Simulation summary

According to DFT-r2SCAN, tetragonal Mo₂VSi₂ [P4/mbm] has an electronic density of states near the Fermi level (within about 0.2 eV) of 0.734 states/eV per atom.
According to LDA (VWN), TaV2Ge2 [P4/mbm] (+2% uniaxial strain along [100]) has an electronic density of states near the Fermi level (within about 0.2 eV) of 0.766 states/eV per atom.
According to DFT-HSE06, tetragonal Mg₂Cu [P4/mmm] has an electronic density of states near the Fermi level (within about 0.2 eV) of 0.313 states/eV per atom and an average band velocity magnitude at E_F of 11.14 10⁵ m/s.
According to r²SCAN+SOC, fcc cobalt has an electronic density of states near the Fermi level (within about 0.2 eV) of 0.656 states/eV per atom, a max. atomic spin moment m_s of 1.878 μ_B, a maximum magnitude of the site-projected orbital moment of 0.070 μ_B and an energy difference ΔE with respect to the Pm-3n phase of -88.20 meV atom⁻¹. In the lab, Co (cubic close-packed (fcc), nanocrystalline, Fm-3m) shows an ordered moment of 1.8 μB (film, 21.6 nm, for Co, 300 K, SQUID magnetometry).
According to vdW-DF-cx, monoclinic In₂Cu₃SnSb₃ [Cm] (-1.5% uniaxial strain along [010]) (remark: doubtful) has an electronic density of states near the Fermi level (within about 0.2 eV) of 0.456 states/eV per atom.
According to DFT-r2SCAN, rhombohedral Cu₃AuSn₆ [R-3m] (-2% uniaxial strain along [0001]) has an electronic density of states near the Fermi level (within about 0.2 eV) of 0.377 states/eV per atom, an elastic strain energy of 2.330 meV atom⁻¹ and an axial stress under uniaxial loading (tensile positive) of -1.679 GPa.
According to DFT-PBEsol, cubic Ta₂MoOs [Fm-3m] (+1.5% biaxial strain in the (111) plane) has an electronic density of states near the Fermi level (within about 0.2 eV) of 0.277 states/eV per atom, an average band velocity magnitude at E_F of 4.724 10⁵ m/s, an elastic strain energy of 9.871 meV atom⁻¹ and an average in-plane stress (tensile positive) of 6.706 GPa.
At the DFT-PBEsol level, monoclinic Sc₄PSeS₂ [P2/m] (+2% biaxial strain in the (100) plane) shows an electronic density of states near the Fermi level (within about 0.2 eV) of 0.436 states/eV per atom, an elastic strain energy of 6.760 meV atom⁻¹ and an average in-plane stress (tensile positive) of 3.075 GPa.